Calculated properties

Within r²SCAN, RuAgLiH$_{6}$ in P-6m2 is found to have a cell volume per atom of 10 Å³ per atom.
Ca2Ti3O8 in C2/m (at 15 GPa) was studied in r²SCAN, where its cell volume per atom equals 11 Å³ per atom.
SrCaO4 in C2 (-3% biaxial strain in the (001) plane) was studied in r2SCAN-L, where its strain energy equals 13.24 meV/atom and its average of the two in-plane principal stresses (tension taken as positive) equals -4.831 GPa.
Within HSE06, wurtzite InP in P63mc (+1.5% uniaxial strain along [1-100]) is found to have a computed smallest valence-to-conduction band gap at the same k-point of 1.388 eV, a strain energy of 1.620 meV/atom and an applied uniaxial stress (σ > 0 for tension) of 1.405 GPa. Experiment gives InP (P63mc) a band gap of 1.42 eV (nanostructure, 300 K, photoluminescence).